Sr3V2O8 (space group C2), -1.6% biaxial strain in the (001) plane by PBEsol → volume 13.6 A^3/atom [experiment: unstrained Sr3V2O8 (R-3m): volume 14.10 Å³/atom (diffraction)]